| Crystal | Symmetry | Theory | E_form [eV/atom] | lab value |
|---|---|---|---|---|
| Cs5BiHfO3 | No. 36 | r2SCAN+rVV10 | -1.75 | - |
| RbNb5O13 | No. 71 | r²SCAN | -2.85 | - |
| ditungsten trinitride | No. 182 | r²SCAN | -0.56 | - |
| SrIr2Si2 | No. 129 | r²SCAN | -0.89 | - |
| Ba5SrFe4O12 | No. 65 | r2SCAN+U | -2.48 | - |
| Co3Ga4 | No. 38 | r²SCAN | -0.15 | - |
| W3Mo | Fm-3m | r²SCAN | -0.01 | - |
| K2WO(O2)F4 | No. 36 | r2SCAN+rVV10 | -2.54 | - |
| Zr10Rh9Bi10 | No. 21 | r²SCAN | -0.77 | - |
| Sc3InO6 | Ibca | r²SCAN | -3.33 | - |
| Sc3WRu4 | No. 229 | r²SCAN | -0.52 | - |
| KBa2PCl2 | P-3m1 | r2SCAN+rVV10 | -2.09 | - |
| Sc3Hf2N5 | No. 166 | r²SCAN | -2.13 | - |
| BaGa2Te4 | No. 97 | r2SCAN+rVV10 | -0.93 | - |
| Sc3As2S | Immm | r²SCAN | -1.80 | - |
| InGa2F9 | No. 150 | r²SCAN | -2.85 | - |
| KSc5Ir4Au2 | No. 123 | r²SCAN | -0.93 | - |
| MgAl2Te4 | P-3m1 | r²SCAN | -0.68 | - |
| gold(II) sulfate | No. 61 | HSE06+D3 | -0.83 | - |
| Ba2AlPS2 | No. 62 | HSE06 | -1.72 | - |
| Zr8Zn24H | No. 123 | r²SCAN | -0.28 | - |
| Ni3Cu | No. 221 | r²SCAN | 0.05 | - |
| CuHgTeI | No. 33 | r2SCAN+rVV10 | -0.18 | - |
| LuTi5Pt5AuGe6 | No. 8 | r²SCAN | -0.91 | - |
| Pr2CoSi | No. 160 | r2SCAN+rVV10 | -0.38 | - |
| SrIr2O6 | No. 162 | HSE06 | -1.23 | - |
| ZrVO | No. 129 | r²SCAN | -1.88 | - |
| SrNi2V2O8 | No. 148 | r2SCAN+U | -2.27 | - |
| tsumoite (bismuth monotelluride) | - | r²SCAN | -0.23 | formation enthalpy -34 kJ/mol, or -0.1762 eV/atom (298 K, EMF of concentration cells) |
| FeZrN2 | No. 166 | r²SCAN | -1.01 | - |
| α-strontium hydrogen phosphate | - | HSE06 | -2.50 | SrHPO4 (phase not stated): formation enthalpy -431.3 kcal/mol (298 K) |
| Mn2Fe5O2N6 | No. 160 | r²SCAN | -0.52 | - |